Crystal  Space group  System  Method  Remark  Result  expt.
CaHg  No. 65  V$_{Ca}^{0}$, under +1% of biaxial strain in the (110) plane, 32-atom cell  PBE+D3(BJ)  -  density of states within about 0.4 eV of the Fermi level 0.629 states/eV per atom  -
MgZn3O4  Amm2  (010) surface, 11.9 Å film  PBEsol+D3(BJ)  doubtful: it includes the strain energy of another functional's geometry  surface energy 3.03 J/m2  -
B1 AgCl(001)  -  8.2 Å film  DFT (PBEsol)  -  electron affinity 4.42 eV  AgCl (Fm-3m): electron affinity 3 eV
K$_{2}$Zn$_{6}$O$_{7}$  No. 136  -  TPSS  doubtful: it includes the strain energy of another functional's geometry  formation energy -1.41 eV/atom  -
Sn2Ge2SSe3  Pm  sheet, 2 layers  HSE06@PBE  doubtful  electron affinity 3.92 eV  -
NbMoAl$_{10}$  No. 148  -  DFT (PBEsol)  -  density of states within about 0.4 eV of the Fermi level 0.231 states/eV per atom  -
antiferrodistortive SrTiO$_{3}$  -  -  PET-OMat-S (machine-learned potential)  -  volume 12.2 Å³/atom  volume 11.84 Å³/atom (diffraction)
TiRhCoAl  No. 99  -  PET-OMAD-S (machine-learned potential)  -  volume 12.9 Å³/atom  -
NiCoS$_{2}$(10$\bar{1}$0)  No. 164  11.6 Å film  DFT-LDA  -  density of states within about 0.2 eV of the Fermi level 0.851 states/eV per atom  -
PdNiGe$_{2}$  No. 26  -  BLYP  -  density of states within about 0.2 eV of the Fermi level 0.256 states/eV per atom  -
CoCuAl  F-43m  (110) surface, 7.7 Å film  DFT-LDA  -  density of states within about 0.2 eV of the Fermi level 0.950 states/eV per atom; spin polarisation near the Fermi level -64.82 %; largest spin moment on one atom 1.562 μB  -
AlBN$_{2}$(11$\bar{2}$0)  No. 156  7.1 Å film  DFT (PBEsol)  -  ionization potential 5.02 eV  -
Na2Li2TaNb3O12  R3  -  r2SCAN+D3(BJ)  doubtful: the cell and its end members may not have kept one structure  energy of mixing from NaLiNb2O6 and NaLiTa2O6 in the R3 structure 1.430 meV/atom  -
SnO  No. 31  free-standing 2D crystal, 1 layer  HSE06@PBE  -  ionization potential 6.03 eV  SnO (P4/nmm): ionisation energy 4.65 eV (film, p-type, measured in air, photoelectron spectroscopy in air)
CdTe(110)  -  11.7 Å film  hybrid DFT (HSE06)  -  electron affinity 3.80 eV  CdTe (F-43m): electron affinity 4.5 eV (300 K)
Co$_{2}$NiSi$_{6}$(10$\bar{1}$0)  No. 164  6.5 Å film  DFT (PBEsol)  -  density of states within about 0.2 eV of the Fermi level 0.507 states/eV per atom  -
MnFeNi$_{2}$(100)  No. 119  7.1 Å film  DFT (r2SCAN)  -  density of states within about 0.2 eV of the Fermi level 0.700 states/eV per atom; largest spin moment on one atom 4.089 μB  -
ScAuGe(100)  No. 129  11.9 Å film  DFT (PBE)  -  density of states within about 0.2 eV of the Fermi level 0.535 states/eV per atom  -
RuCoNiAl3  P3m1  Pd substituting for Ru, 25% Pd  TPSS  -  density of states within about 0.4 eV of the Fermi level 0.467 states/eV per atom  -
Pb$_{5}$S$_{3}$SeTe(11$\bar{2}$0)  No. 160  4.3 Å film  DFT-LDA  doubtful: it includes the strain energy of another functional's geometry  surface energy 0.34 J/m2  -
GeS$_{2}$  No. 137  free-standing 2D crystal, 4 layers  HSE06@PBE  -  theoretical smallest direct gap 2.433 eV  -
ScNbCo$_{2}$Sb$_{2}$(11$\bar{2}$0)  No. 160  4.2 Å film  DFT (PBE)  -  electron affinity 3.60 eV  -
Cd2SSe  R3m  (11-20) surface, 6.3 Å film  PET-OMat-S (machine-learned potential)  -  surface energy 0.32 J/m2  -
Pd$_{2}$PtCo$_{3}$O$_{6}$(100)  No. 12  9.8 Å film  DFT (PBE)  -  density of states within about 0.2 eV of the Fermi level 0.521 states/eV per atom  -